PbC4NH5S2 (P-1): calculated and measured properties

Volume
- calculated, r2SCAN+rVV10: 12.26 Å³/atom
- calculated, r2SCAN meta-GGA: 13.15 Å³/atom
- expt.: 12.70 Å³/atom (diffraction)